- monoclinic AuCl<sub>2</sub>IRb<sub>4</sub> [P2/m], Br<sub>Cl</sub> (site 2 of 2), 1 in every 8 substituted: HISS calculated largest spacing between adjacent energy levels near the Fermi level 3.808 eV, calculated E<sub>LUMO</sub> − E<sub>HOMO</sub> 3.808 eV
- trigonal magnesium lead tin selenide (MgPbSnSe<sub>3</sub>) [P3m1]: DD-RSH-CAM calculated largest spacing between adjacent energy levels near the Fermi level 0.523 eV, calculated E<sub>LUMO</sub> − E<sub>HOMO</sub> 0.523 eV
- monoclinic francium sodium iodide (Fr<sub>2</sub>Na<sub>3</sub>I<sub>5</sub>) [C2/m]: DFT-HSE06 calculated largest spacing between adjacent energy levels near the Fermi level 4.334 eV, calculated E<sub>LUMO</sub> − E<sub>HOMO</sub> 4.334 eV
- Hf4S3Se5 [P3m1]: r2SCAN+D3(BJ) calculated largest spacing between adjacent energy levels near the Fermi level 0.699 eV, calculated E<sub>LUMO</sub> − E<sub>HOMO</sub> 0.699 eV
- orthorhombic BiO<sub>8</sub>SbY<sub>2</sub> [Cmmm], Bi<sub>Y</sub><sup>×</sup>, 24-site supercell: DFT-HSE06 calculated largest spacing between adjacent energy levels near the Fermi level 1.607 eV, calculated E<sub>LUMO</sub> − E<sub>HOMO</sub> 0.788 eV
- 2H-AgAlO<sub>2</sub>, Li<sub>Al</sub>, 1 in every 8 substituted: DFT-HSE06 calculated largest spacing between adjacent energy levels near the Fermi level 2.208 eV, calculated E<sub>LUMO</sub> − E<sub>HOMO</sub> 0.052 eV, net μ<sub>spin</sub> per cell 2 μB, largest local magnetic moment (spin contribution) 0.184 μB; vs experiment: undoped AgAlO2 (β, cristobalite type): band gap = 2.83 eV
- orthorhombic Al<sub>4</sub>CO<sub>4</sub> [Cmc2<sub>1</sub>], P<sub>Al</sub> (site 1 of 3), P doping level: 12.5%: DFT-HSE06 calculated largest spacing between adjacent energy levels near the Fermi level 3.896 eV, calculated E<sub>LUMO</sub> − E<sub>HOMO</sub> 3.896 eV
- Ba2La2ZnW2O12 [R-3], neutral La vacancy, 38-atom cell: HSEsol calculated largest spacing between adjacent energy levels near the Fermi level 2.176 eV, calculated E<sub>LUMO</sub> − E<sub>HOMO</sub> 1.141 eV, net μ<sub>spin</sub> per cell 3 μB, largest local magnetic moment (spin contribution) 0.812 μB; vs experiment: undoped Ba2La2ZnW2O12 (R-3): band gap = 3.75 eV (powder, diffuse reflectance)
- monoclinic Pt<sub>2</sub>S<sub>5</sub>Se<sub>3</sub>Sn<sub>2</sub> [Pm]: GW (G0W0@r2SCAN) calculated largest spacing between adjacent energy levels near the Fermi level 1.430 eV, calculated E<sub>LUMO</sub> − E<sub>HOMO</sub> 1.430 eV
- orthorhombic thallium gold sulfide (Tl<sub>2</sub>Au<sub>4</sub>S<sub>3</sub>) [Pmmn], H<sub>i</sub><sup>×</sup>, 36-site supercell: DFT-r2SCAN calculated largest spacing between adjacent energy levels near the Fermi level 1.371 eV, calculated E<sub>LUMO</sub> − E<sub>HOMO</sub> 0.000 eV; vs experiment: undoped Tl2Au4S3 (phase not stated): band gap = 1.63 eV (direct)
- Cd5ZnSe6 [P3m1], neutral Se interstitial, 36-atom cell: DFT-r2SCAN calculated largest spacing between adjacent energy levels near the Fermi level 0.838 eV, calculated E<sub>LUMO</sub> − E<sub>HOMO</sub> 0.838 eV
- trigonal titanium tin sulfide (TiSn<sub>3</sub>S<sub>8</sub>) [P-3m1], Se<sub>S</sub> (site 3 of 4), 1 in every 24 substituted: DSH calculated largest spacing between adjacent energy levels near the Fermi level 1.607 eV, calculated E<sub>LUMO</sub> − E<sub>HOMO</sub> 1.607 eV
- orthorhombic indium gallium arsenide (InGa<sub>6</sub>As<sub>7</sub>) [Imm2], Be<sub>Ga</sub> (site 2 of 3), 1 in every 12 substituted: r2SCAN+D3(BJ)-ATM calculated largest spacing between adjacent energy levels near the Fermi level 0.972 eV, calculated E<sub>LUMO</sub> − E<sub>HOMO</sub> 0.000 eV
- rhombohedral strontium iron gold oxide (Sr<sub>2</sub>FeAuO<sub>6</sub>) [R-3]: DFT-HSE06 (remark: not the ground state) calculated largest spacing between adjacent energy levels near the Fermi level 1.292 eV, calculated E<sub>LUMO</sub> − E<sub>HOMO</sub> 1.292 eV, largest local magnetic moment (spin contribution) 4.112 μB
- rhombohedral barium tungsten oxide (Ba<sub>3</sub>W<sub>2</sub>O<sub>9</sub>) [R-3c], Rh<sub>W</sub>, 1 in every 4 substituted: DFT-HSE06 (remark: doubtful) calculated largest spacing between adjacent energy levels near the Fermi level 2.416 eV
- RbMgCl3 [P63/mmc]: DFT-HSE06 calculated largest spacing between adjacent energy levels near the Fermi level 6.326 eV, calculated E<sub>LUMO</sub> − E<sub>HOMO</sub> 6.326 eV
- trigonal lead cadmium selenide (Pb<sub>2</sub>CdSe<sub>3</sub>) [P-3m1], V<sub>Se</sub><sup>×</sup> (next to 6 Pb), 24-site supercell: DFT-HSE06 calculated largest spacing between adjacent energy levels near the Fermi level 0.539 eV, calculated E<sub>LUMO</sub> − E<sub>HOMO</sub> 0.539 eV
- monoclinic cesium gold cadmium selenide (CsAuCdSe<sub>2</sub>) [C2/m], V<sub>Cd</sub><sup>×</sup>, 30-site supercell: DFT-HSE06 calculated largest spacing between adjacent energy levels near the Fermi level 2.238 eV, calculated E<sub>LUMO</sub> − E<sub>HOMO</sub> 0.041 eV, largest local magnetic moment (spin contribution) 0.284 μB
- YAB (Al<sub>3</sub>B<sub>4</sub>O<sub>12</sub>Y), Ga<sub>Al</sub>, 1 in every 6 substituted: DFT-HSE06 calculated largest spacing between adjacent energy levels near the Fermi level 7.267 eV, calculated E<sub>LUMO</sub> − E<sub>HOMO</sub> 7.267 eV; vs experiment: undoped Al3B4O12Y (R32): optical gap = 7.29 eV (vacuum-ultraviolet transmission cutoff)
- orthorhombic potassium silver titanium selenide (K<sub>2</sub>Ag<sub>2</sub>TiSe<sub>4</sub>) [C222], Se<sub>Ag</sub><sup>×</sup> (site 2 of 2), 36-site supercell: DD-RSH-CAM calculated largest spacing between adjacent energy levels near the Fermi level 1.835 eV, net μ<sub>spin</sub> per cell 1 μB, largest local magnetic moment (spin contribution) 0.246 μB
- trigonal AtO<sub>6</sub>RhSr [P312], Sr<sub>i</sub><sup>×</sup>, 27-site supercell: WC calculated largest spacing between adjacent energy levels near the Fermi level 1.056 eV, calculated E<sub>LUMO</sub> − E<sub>HOMO</sub> 0.000 eV
- K3CuC4N4 [R3c], neutral Cu vacancy, 48-atom cell: DFT-r2SCAN calculated largest spacing between adjacent energy levels near the Fermi level 4.456 eV, calculated E<sub>LUMO</sub> − E<sub>HOMO</sub> 0.000 eV
- monoclinic potassium platinum telluride (K<sub>2</sub>PtTe<sub>2</sub>) [C2/m]: DFT-PBEsol calculated largest spacing between adjacent energy levels near the Fermi level 0.732 eV, calculated E<sub>LUMO</sub> − E<sub>HOMO</sub> 0.732 eV
- rhombohedral Ba<sub>2</sub>O<sub>15</sub>Rh<sub>8</sub>S [R3m]: PBE0 calculated largest spacing between adjacent energy levels near the Fermi level 2.049 eV